We ran HSE on CdI2-type stannic selenide and found that its calculated band gap is 0.87 eV. In experiments on it, the band gap is 1.0 eV (n-type).

When In2AlP2As (P3m1) is calculated with TASK, the calculated band gap is 1.81 eV.

We ran GGA-PBE on MoWS₄ (No. 187) and found that its calculated band gap is 0.79 eV. In the lab, MoWS4 (alloy, P63/mmc) shows a band gap of 1.4 eV (photoluminescence at ambient conditions).

When Fe₂AsBr (No. 187) (non-spin-polarized) is calculated with GGA-PBEsol, the calculated band gap is 0.00 eV.

When SnGeS₂ (No. 11) (in the SnGeSe₂ lattice) is calculated with rev-vdW-DF2, the calculated band gap is 1.25 eV.

When Sn₂W₂Se₇Te (No. 156) is calculated with vdW-DF-C09, the calculated band gap is 0.00 eV.

When ZnS (P63mc) is calculated with DFT-LDA, the calculated band gap is 1.87 eV. In the lab, ZnS (cubic, F-43m) shows a band gap of 3.68 eV (298 K).

We ran r²SCAN on strontium pernitride (No. 139) (in the CaN₂ lattice) and found that its calculated band gap is 0.00 eV.